Pd; GFN1-xTB (tight binding); cell volume per atom: 15.8 Å3/atom; vs measured: volume 14.71 Å³/atom (diffraction)
Cr₈Mn₁₅B₆ (space group Fm-3m); PBE; cell volume per atom: 10.1 Å3/atom
ZnTe, +2% biaxial strain in the (111) plane, other dimensions held; PBE; lowest zone-center optical phonon frequency (negative if imaginary): 155.3 cm^-1
B2 FeAl, +2% uniaxial strain along [001]; MACE-MPA-0 (machine-learned potential); cell volume per atom: 11.7 Å3/atom; vs measured: unstrained FeAl (Pm-3m): volume 12.32 Å³/atom (diffraction)
KLi₆BiO₆ (space group R-3m), +1.5% uniaxial strain along [1-100]; PBE (remark: without LO-TO splitting); ω_max(Γ): 547 cm^-1
Cu2InScO4 (space group P2/m); PBEsol (remark: without LO-TO splitting); ω_max(Γ): 671 cm^-1
Ruddlesden–Popper Sr₂FeO₃F, -0.5% biaxial strain in the (001) plane; HSE06; net magnetization: 0.71 μ_B/atom
Al₂B₄N₅As (space group Cm); rev-vdW-DF2 (remark: doubtful: the cells may differ in a second way, such as a distortion that only some of them made, so their differences needn't come from the stated change); formation energy from the elements: -0.68 eV per atom
MnFe2Pd4Pt5 (space group Pmm2); PBEsol; ρ_calc: 15.22 g/cm^3; average nearest-neighbour interatomic distance: 2.704 Å; cell parameter a: 3.842 Å; b lattice parameter: 3.851 Å; c-axis lattice parameter: 11.56 Å; average nearest-neighbor distance at the 12-coordinate Pt site: 2.725 Å
Ga₂AlN₂As (space group P3m1); PBEsol; formation energy from the elements: -0.44 eV per atom
wurtzite BeO (space group P6₃mc), -0.5% biaxial strain in the (0001) plane; GW (G₀W₀@PBEsol); calculated energy band gap: 10.49 eV; vs measured: unstrained BeO (P63mc): band gap 10.4 eV
In₅GaN₆ (space group R3); SevenNet-l3i5 (machine-learned potential); arithmetic mean of the Voigt and Reuss shear moduli: 55.33 GPa; E_VRH: 145.7 GPa; single-crystal elastic constant C11: 210.1 GPa; single-crystal elastic constant C12: 103.5 GPa; single-crystal elastic constant C13: 82.72 GPa; single-crystal elastic constant C33: 231.6 GPa
GeZn2O3 (space group P3m1); PBEsol; cell volume per atom: 13.1 Å3/atom
SnGeTi2O8 (space group Pmmm), -0.8% uniaxial strain along [001]; PBE; calculated smallest direct gap: 1.276 eV
NbS₂Br₂, free-standing 2D crystal; PBEsol; calculated energy band gap: 1.57 eV
MgZnSc₄O₈ (space group F-43m); SevenNet-l3i5 (machine-learned potential); polycrystalline longitudinal sound velocity: 7.745 km/s; transverse acoustic velocity vT in polycrystalline form: 4.192 km/s; θD from the mean sound velocity: 604.6 K
Nb₃Sb (space group Pm-3n), -2.4% biaxial strain in the (001) plane; LDA; calculated energy band gap: 0.00 eV; vs measured: unstrained Nb3Sb (A15, Pm-3n): band gap 0 eV (a metal, no gap)
FeBi (space group Cmcm); LDA (remark: not the ground state); net magnetization: 0.00 μ_B/atom
TiB (space group Pnma), +1.6% biaxial strain in the (001) plane, other dimensions held; AM05; N(E) within ~0.2 eV of EF: 0.512 states/eV per atom
Sr₂ScBiO₆ (space group C2/c); SevenNet-l3i5+D3(BJ) (machine-learned potential); cell volume per atom: 14.1 Å3/atom
ordered Ga₀.₅Al₀.₅N (space group P3m1); HSE06@PBE; calculated smallest direct gap: 4.119 eV
PtNi₃Ti₂Si₂ (space group Pm); PBE; calculated energy band gap: 0.00 eV
GeSi₂O₆ (space group C222), -0.5% biaxial strain in the (001) plane; PBE; longest O–X distance (X = first-shell neighbor): 1.743 Å; perpendicular strain ε⊥ along the (001) normal: 0.616 %
Nb₂C (space group P-3m1), +2.4% biaxial strain in the (0001) plane; PBE (remark: without LO-TO splitting); ω_max(Γ): 573 cm^-1
WTiCAl (space group R3m); PBE; lowest zone-center optical phonon frequency (negative if imaginary): 150.1 cm^-1
PtAg (space group P4/mmm); PET-OMAD-S (machine-learned potential); formation energy from the elements: 0.07 eV per atom
SnZnO2 (space group P4mm); PBE+D3(BJ); hole effective mass (harmonic mean over directions): 0.870 m_0
InAl₂N₃ (space group Cmc2₁), +0.75% uniaxial strain along [001]; PBEsol (remark: doubtful); hole effective mass (harmonic mean over directions): 0.672 m_0
Pd2Co3Si10 (space group R-3m); r2SCAN; formation energy from the elements: -0.31 eV per atom
AlTaSe₄ (space group P2/m); PBE (remark: doubtful: it includes the strain energy of another functional's geometry); formation energy from the elements: -0.72 eV per atom
Na₆CdBr₈ (space group Fm-3m); PBEsol; Poisson's ratio (Hill): 0.260; polycrystalline longitudinal sound velocity: 2.975 km/s; transverse acoustic velocity vT in polycrystalline form: 1.694 km/s; θD from the mean sound velocity: 185.6 K
ordered MnTe₀.₅Se₀.₅ (space group P3m1); MACE-MPA-0 (machine-learned potential); bulk modulus B: 39 GPa